Calculated properties

With DFT-HSE06, we obtain for PbFCl (space group F-43m) a theoretical minimum direct band gap of 5.223 eV. As measured, PbFCl (P4/nmm) has a band gap of 5.2 eV (single crystal, reflection spectroscopy).
Calculations on indium monotelluride (space group I4/mcm) with DFT-r2SCAN yield a theoretical minimum direct band gap of 0.241 eV. When it is measured, the band gap is 0.22 eV (polycrystal, optical absorption).